DFT results

| crystal | space group | theory | result | experiment |
|---|---|---|---|---|
| Ti2Co3 | I4/mmm | r2SCAN meta-GGA | shear modulus 91.3 GPa; modulus of elasticity in tension 231 GPa; Poisson's ratio σ 0.26; ρ 7.03 g/cm^3; bulk modulus 162 GPa; universal anisotropy index A^U 0.11 | - |
| LaRh3Bi | Imma | r2SCAN meta-GGA | ħω_p 3.47 eV; RMS Fermi velocity 4.75 ×10⁵ m/s; product of resistivity and mean free path 20.4 ×10⁻¹⁶ Ω m²; minimum unscreened plasma frequency 3.03 eV; max. plasma freq. 3.90 eV; ρ × λ (best axis) 17.9 ×10⁻¹⁶ Ω m² | - |
| HfZr3S6 | C2/m, monoclinic | HSE06 hybrid DFT | calculated VBM–CBM gap 0.00 eV | - |
| Fe6Pd12Zn | R-3, rhombohedral | r2SCAN meta-GGA | iron 3d occupation number per atom 6.4; normalized first moment of the occupied Fe 3d projected density of states about EF -3.59 eV; palladium 4d occupation number per atom 9.4; normalized first moment of the occupied Pd 4d projected density of states about EF -3.17 eV; zinc 3d occupation number per atom 10; normalized first moment of the occupied Zn 3d projected density of states about EF -7.18 eV | - |
| V2CS | R-3m | r2SCAN meta-GGA | maximum spin moment within an atomic sphere 0.74 μB | - |
| CoNi5Pt6 | Immm, orthorhombic | r2SCAN meta-GGA | ρλ along the worst axis 8.27 ×10⁻¹⁶ Ω m²; transport spin polarization 45 % | - |
| Na2CuCoF6 | P2_1/c, monoclinic | r2SCAN+U | electron density-of-states effective mass 5.9 m_0; effective DOS Nc (T = 300 K) 3.6e+20 per cm³; spacing of the two lowest conduction bands in the spin channel of the CBM 0.00 eV; energy separation to the opposite-spin conduction band minimum 2.44 eV; mh* 2.5 m_0; density of states effective mass of holes 2.6 m_0 | - |
| Ca6Sn2NCl | Fm-3m, cubic | r2SCAN+rVV10 shifted to the HSE06 gap | coefficient of direct absorption for 589 nm light 31 per μm; photovoltaic efficiency limit of a 0.5 μm film from direct optical transitions 15.0 % | - |
| C10H8Br4CdN2 | P2_1/c, monoclinic | r2SCAN + SOC | r2SCAN gap with SOC 3.37 eV | - |
| NiSbTe3 | C2/m, monoclinic | r2SCAN+rVV10 | real relative permittivity (n² − k²) at 633 nm 0.09; imaginary dielectric function ε2(633 nm) 24 | - |
| TiTaRh2 | P4/mmm, tetragonal | r2SCAN meta-GGA | abs. cross section per particle volume (small sphere in water, 400–700 nm) 11 μm²/μm³; abs. cross section per particle volume (small sphere in water, 700–1350 nm) 3.7 μm²/μm³ | - |
| Ba4BiS2 | Cmcm, orthorhombic | r2SCAN+rVV10 | μ_0M_s 0.042 T; electron spin polarisation at εF 57 % | - |
| Ga2UBr6 | P2_1/c, monoclinic | r2SCAN+U | bromine 4p occupation number per atom 5.2; normalized first moment of the occupied Br 4p projected density of states about the VBM -2.04 eV | - |
| BaMgNiH4 | P213 | r2SCAN meta-GGA | electron band mass 1.10 m_0 | - |
| CsCu2Br3 | Cmcm, orthorhombic | r2SCAN+rVV10 | electric field gradient (EFG) Vzz at cesium nuclei 3.36 ×10²¹ V/m²; electric field gradient asymmetry η at the cesium nucleus 0.58; modulus of the cesium nuclear quadrupole coupling e²Qq/h 0.278 MHz; highest NQR transition frequency for Cs 0.058 MHz; electric field gradient (EFG) Vzz at copper nuclei -2.23 ×10²¹ V/m²; electric field gradient asymmetry η at the copper nucleus 0.50 | - |
| CaLa3In4 | P4/mmm, tetragonal | r2SCAN meta-GGA | average volume per atom 30.2 Å³/atom | - |
| PtAu2Zn | P4mm, tetragonal | r2SCAN meta-GGA | mean atoms-in-molecules (AIM) charge on Pt -0.41 e; mean atoms-in-molecules (AIM) charge on Au -0.13 e; mean atoms-in-molecules (AIM) charge on Zn 0.67 e | - |
| Mg3Rh3Ga | Cmmm, orthorhombic | r2SCAN meta-GGA | ρλ along the worst axis 18.5 ×10⁻¹⁶ Ω m² | - |
| CsK2CdCl5 | Immm, orthorhombic | r2SCAN+rVV10 shifted to the HSE06 gap | refractive index n along [100] at λ = 589 nm 1.67; refractive index along the b axis at 589 nm 1.66; nc(589 nm) 1.67 | - |
| BiRhO3 | R3c | r2SCAN meta-GGA | rate of change of the band gap with pressure 10.1 meV/GPa; calculated dE_g/d ln V -1.35 eV; calculated direct band gap deformation potential ∂Eg,dir/∂ln V -1.98 eV; bulk modulus 133 GPa | - |
| CuHgTeCl | Pbam | r2SCAN+rVV10 | energy above the convex hull 33 meV atom⁻¹; atomization energy per atom 2.58 eV atom⁻¹; ρ 6.72 g/cm^3; spin-orbit-corrected formation energy per atom -0.405 eV atom⁻¹ | - |
| C18H12N6 | P-1 | r2SCAN+rVV10 shifted to the HSE06 gap | E_onset (direct absorption, α = 1/μm) 4.01 eV; calculated E_onset − Eg 0.16 eV; E_onset (direct absorption, α = 10/μm) 4.33 eV; coefficient of direct absorption for 589 nm light 0.00 per μm; photovoltaic efficiency limit of a 0.5 μm film from direct optical transitions 0.0 % | - |
| ScZnGaSi | Pmmm, orthorhombic | r2SCAN meta-GGA | mean atoms-in-molecules (AIM) charge on Sc 1.41 e; mean atoms-in-molecules (AIM) charge on Zn -0.16 e; mean atoms-in-molecules (AIM) charge on Ga -0.37 e; mean atoms-in-molecules (AIM) charge on Si -0.89 e | - |
| Na4CoIr3S8 | R-3m, rhombohedral | r2SCAN + SOC | valence-band spin splitting 0.00 meV; spin-splitting parameter α of the valence band 0.00 eV Å; conduction-band spin splitting 0.00 meV; CB spin-splitting coefficient α 0.00 eV Å | - |
| ZnGaSnSb3 | Imm2, orthorhombic | r2SCAN+rVV10 | abs. cross section per particle volume (small sphere in water, 400–700 nm) 7.3 μm²/μm³; abs. cross section per particle volume (small sphere in water, 700–1350 nm) 2.5 μm²/μm³ | - |
| KScS2 | P63/mmc | r2SCAN meta-GGA | average volume per atom 23.0 Å³/atom | KScS2 (R-3m): volume = 22.76 Å³/atom (292 K, diffraction) |
| La3Cu2Zn7 | R-3m | r2SCAN meta-GGA | distance between the nearest copper and zinc atoms 2.55 Å; NN Zn–Zn separation 2.73 Å; distance between the nearest lanthanum and copper atoms 3.16 Å; distance between the nearest lanthanum and zinc atoms 3.20 Å | - |
| C18H8N5S2 | P2_1/m, monoclinic | r2SCAN+rVV10 | real relative permittivity (n² − k²) at 633 nm 2.8; imaginary dielectric function ε2(633 nm) 4.1 | - |
| Rb3Tl2US6 | C2/m, monoclinic | r2SCAN+rVV10 | mean atoms-in-molecules (AIM) charge on Rb 0.80 e; mean atoms-in-molecules (AIM) charge on Tl 0.69 e; mean atoms-in-molecules (AIM) charge on U 2.19 e; mean atoms-in-molecules (AIM) charge on S -1.00 e | - |
| KInP2O7 | P2_1/c, monoclinic | r2SCAN meta-GGA | mean atoms-in-molecules (AIM) charge on K 0.90 e; mean atoms-in-molecules (AIM) charge on In 2.15 e; mean atoms-in-molecules (AIM) charge on P 3.88 e; mean atoms-in-molecules (AIM) charge on O -1.55 e | - |
| YAg4Au | F-43m, cubic | r2SCAN meta-GGA | abs. cross section per particle volume (small sphere in water, 400–700 nm) 22 μm²/μm³; abs. cross section per particle volume (small sphere in water, 700–1350 nm) 6.9 μm²/μm³ | - |
| Sr2PdPt3Ga4 | P-4m2, tetragonal | r2SCAN meta-GGA | gallium 4p occupation number per atom 2.2; normalized first moment of the occupied Ga 4p projected density of states about EF -3.23 eV | - |